DFT results

cubic Hf3N4 in I-43d, -3% uniaxial strain along [110] by HSE06 => calculated band gap 1.88 eV; vs lab value: unstrained Hf3N4 (cubic (c-Hf3N4), I-43d): band gap = 1.8 eV
WO3 in P-421m by HSE06 => V/N 13.9 Å³/atom; vs lab value: WO3 (P21/c): volume = 13.24 Å³/atom (diffraction)
La3YO in Pm-3m, no. 221 by AM05 => bulk modulus B 56 GPa
Zn3WN4 in I-42m, no. 121 by PBEsol => lowest zone-centre optic mode frequency (negative when imaginary) 140.6 cm-1
CoPdNi4 in P3m1, no. 156 by r2SCAN => net magnetic moment μ 0.86 Bohr magnetons per atom
NaTaO3 in Cmmm by r2SCAN => calculated minimum vertical band gap 3.426 eV; vs lab value: NaTaO3 (perovskite, Pnma): band gap = 4.0 eV (powder, solid-state synthesis at 850 °C)
Pb7Se5Te2 in R-3m, no. 166 by r2SCAN => lowest zone-centre optic mode frequency (negative when imaginary) 11.66 cm-1
TlNaCdSnS4 in I-4, no. 82 by revPBE0+SOC => calculated minimum vertical band gap 3.978 eV
InTaO4 in C2/m by HSE06 => calculated minimum vertical band gap 5.750 eV
HfPdGe in F-43m by v2-sregTM => average electron effective mass 0.63 m_e
LaTi2AlC in P4/mmm, no. 123 by WC (remark: doubtful: it includes the strain energy of another functional's geometry) => formation energy per atom -0.15 eV atom⁻¹
TaW3Nb2 in Cmm2 by r2SCAN+SOC => formation energy per atom -0.02 eV atom⁻¹